First-principles data

According to PBEsol, a neutral copper antisite on the silver site (site 2 of 3) in Ag6Cu (I4/mmm, #139) (periodic cell with 35 atoms) has a density of states within about 0.4 eV of the Fermi level of 0.269 states/eV per atom.
According to MACE-MPA-0 (machine-learned potential), Ta4Ga2C (Pbam, #55) has a volume of 16 Å³/atom.
At the r2SCAN level, the (0001) surface of Mo2Cr (P-3m1) (13.2 Å film) shows a density of states within about 0.2 eV of the Fermi level of 0.856 states/eV per atom.
At the HSE12 level, the (101) surface plane of zinc silicate (I-42m, #121) (12.1 Å thick) shows an electron affinity of 3.4 eV.
According to r2SCAN, a neutral oxygen vacancy (4-fold site) in Ca2PtO4 (Cmmm, #65) (periodic cell with 28 atoms) has a largest shift of a host atom of 0.085 Å.
According to PBEsol, a neutral oxygen vacancy (next to 2 Mg and 4 Zn) in ordered Mg0.25Zn0.75O (I4/mmm, #139) (40-atom cell, μi = μi(pure element)) has a formation energy of 4.8 eV.
According to PBEsol, the (10-10) surface plane of Ba3Se2Po (P-3m1, #164) (12.3 Å thick) has a surface energy of 0.8 J/m2.
According to HSE06, C4N2H12Cl (P2_1/c, #14) has a calculated band gap of 6.6 eV.
At the r2SCAN level, a phosphorus-on-sulfur substitution (site 2 of 6) in a sheet of ordered W0.8Mo0.2S1.2Te0.8 (1 in every 18 substituted) shows a substitution energy of 1.9 eV.
At the PBEsol level, an arsenic-on-tellurium substitution (next to 4 Cd) in PbCd3Se2Te2 (Cm, #8) (1 in every 8 substituted) (remark: doubtful: this method may have relaxed the cell to another structure than the given one) shows a substitution energy of 1.4 eV.
According to PBEsol, a neutral indium vacancy (next to 1 As, 2 In and 3 Sb) in In3AsSb2 (P1, #1) (periodic cell with 36 atoms) has a density of states within about 0.4 eV of the Fermi level of 0.401 states/eV per atom.
At the PBEsol level, CdHgZnS3 (P2_1, #4) shows a formation energy of -0.6 eV/atom.
According to PET-OMat-S+D3(BJ) (machine-learned potential), sodium cyanide (Pnma, #62) (remark: doubtful: it relaxed to a cell whose proportions differ from the given one's by over 8%) has a volume of 23 Å³/atom.
According to rev-vdW-DF2, a germanium-on-bismuth substitution (next to 6 Hf) in ordered Hf1.5Ti0.5BiP (P3m1, #156) (1 in every 8 substituted) has a density of states within about 0.4 eV of the Fermi level of 0.439 states/eV per atom.
According to optPBE-vdW, a tantalum-on-niobium substitution (site 1 of 2) in niobium(IV) carbide (P6_3/mmc, #194) (1 in every 24 substituted) has a density of states within about 0.4 eV of the Fermi level of 0.391 states/eV per atom.
At the r2SCAN level, a neutral Sn-on-Ge antisite (next to 1 Si and 3 Sn) in SnGe3Si (P1) (30-atom cell, from the pure elements) shows a formation energy of 0.6 eV.
At the HSE06 level, the (100) surface plane of ordered Hg0.2Zn0.8S0.6Se0.4 (Imm2, #44) (7.9 Å thick) shows an electron affinity of 3.8 eV.
At the HSE06 level, AgInSe2O8 (C2/m) shows a calculated band gap of 3.0 eV.
At the PBEsol level, FeIr2Pd (R3m, #160) shows a calculated band gap of 0.0 eV.
According to HSEsol, YNbO4 (P2/c) has a calculated band gap of 5.0 eV. As measured, YNbO4 (monoclinic fergusonite, C2/c) has a band gap of 4.56 eV (powder, 300 K, diffuse reflectance).
According to r2SCAN, a neutral niobium vacancy in NbSi (P2_13, #198) (periodic cell with 32 atoms) has a mean outward shift of the defect site's first shell of neighbours of -0.017 Å and a largest shift of a host atom of 0.327 Å.
At the HSE12s level, a freestanding sheet of Li2TeI6 (R-3, #148) (1-layer-thick film) (remark: doubtful) shows a mean electron effective mass of 0.67 m_e.
According to PET-MAD-S 1.6 (machine-learned potential), a neutral silicon vacancy (site 4 of 4) in ordered Sn0.0625Si0.4375Ge0.5 (Amm2, #38) (32-atom cell, μi = μi(pure element)) has a formation energy of 2.5 eV.
According to r2SCAN, MgMnSn (P4/nmm) has a lattice constant a of 4.305 Å and a lattice constant c of 6.860 Å.